Simulation summary

When Ba3SrNb2O9 in P-3m1 is calculated with HSE06, the calculated electronic band gap is 4.4 eV.
We ran r2SCAN on Zr₃As in I4̄ and found that its rms Fermi velocity is 1.82 10⁵ m/s.
We ran r2SCAN on Y3BiO6 in Ia-3 and found that its net magnetization is 0.0 Bohr magnetons per atom.
We ran a fit to the RPA's screening (on r2SCAN's bands) on Zn(SeCN)₂ (zinc selenocyanate) in I4̄ and found that its screening wave vector is 1.19 Å⁻¹.
We ran PBE on BaTeO₃ (barium tellurite) in R3m and found that its ρ is 5.40 g/cm³, its formation energy with respect to competing phases is 90 meV/atom and its E_coh per atom is 4.57 eV/atom.
We ran r2SCAN on ZrCoC₂ in Amm2 and found that its atomic volume is 11 Å³ per atom.
We ran r2SCAN, with polar phonons by Feynman's polaron on MgBeSe₂ in I4̄2d and found that its large-polaron mass m_pol (electrons) is 0.437 m_0.
We ran PBE0 on Na2CO3 in Cc and found that its calculated electronic band gap is 6.8 eV.
We ran HSE06 on Tl₂SrO₂ in P3̄m1 and found that its atomic volume is 22 Å³ per atom.
We ran r2SCAN on NaBaSi2O6 in P4/mmm and found that its ρ is 5.05 g/cm³, its formation energy with respect to competing phases is 414 meV/atom, its E_coh per atom is 5.39 eV/atom and its total DOS at the Fermi energy is 0.20 per eV per atom.
When Li5Sn6 in Immm is calculated with r2SCAN+rVV10, the ρ is 5.35 g/cm³, the formation energy with respect to competing phases is 49 meV/atom, the E_coh per atom is 2.89 eV/atom and the total DOS at the Fermi energy is 0.34 per eV per atom.
When NaGeP in P6₃mc is calculated with HSE06, the calculated direct band gap is 1.98 eV.
We ran r2SCAN+rVV10 on Bi₃O₂SCl₃ in P4mm and found that its calculated electronic band gap is 1.3 eV.
When ZnBe₂Br₆ in Pmm2 is calculated with rev-vdW-DF2, the formation energy per atom is -1.0 eV/atom.
When beta-SnS in Cmcm is calculated with r2SCAN, of the electrons alone, at long wavelengths, the double refraction is 1.029 and the refraction index is 4.073. Experimentally, SnS (orthorhombic) has a refractive index of 3.6 (single crystal, infrared, extrapolated to zero wavelength, excluding lattice and free-carrier parts, infrared reflection).
We ran r2SCAN on alpha-B2O3 in P3121 and found that its atomic volume is 9 Å³ per atom. Measurements on it find a volume of 9.05 Å³/atom (diffraction).
When NaGaGe2O6 in C2/c is calculated with at 0 K, the Pockels tensor, the largest clamped electro-optic coefficient is 0.00 pm/V, the maximum clamped n³r/ε (ε along the applied field) is 0.00 pm/V and the maximum clamped electro-optic figure of merit n³r is 0.0 pm/V.
When Li₅Pd₂ in P4/mbm is calculated with r2SCAN+rVV10, the atomic volume is 15 Å³ per atom.
We ran r2SCAN+rVV10 on La(CO₃)(OH) (basic lanthanum carbonate) in P2₁2₁2₁ and found that its highest zone-centre vibrational wavenumber excluding the longitudinal-optical (LO) shift is 3586 cm⁻¹, its position of the strongest Raman peak between 700 and 1400 cm⁻¹ is 1091 cm⁻¹, its differential Raman cross-section per unit volume of the most intense peak between 700 and 1400 cm⁻¹ is 31.6 10⁻⁹ per cm and steradian, its total Raman scattering efficiency in the 700–1400 cm⁻¹ range (excluding LO modes) is 46.7 10⁻⁹ per cm and steradian and its integrated intensity of the strongest Raman peak between 700 and 1400 cm⁻¹ relative to the whole spectrum is 8 %.
When HfHg in P4/nmm is calculated with r2SCAN, the formation energy per atom is -0.1 eV/atom.
When Th₃Be₂Si₃F in P6̄2m is calculated with r2SCAN, the net magnetization is 0.0 Bohr magnetons per atom.
We ran r2SCAN on RhO(OH) (rhodium oxyhydroxide) in R3m and found that its ρ is 6.08 g/cm³ and its E_coh per atom is 4.34 eV/atom.
When InS (indium monosulfide) in C2/m is calculated with rev-vdW-DF2, the formation energy per atom is -0.6 eV/atom. Measurements on InS (Pnnm) find a formation enthalpy of -0.7157 eV/atom (298.15 K).
We ran PBE0 on AgIO3 in Pnma and found that its Eg^PBE0 is 4.25 eV. Experimentally, AgIO3 (Pca21) has a band gap of 3.4 eV (approximate value).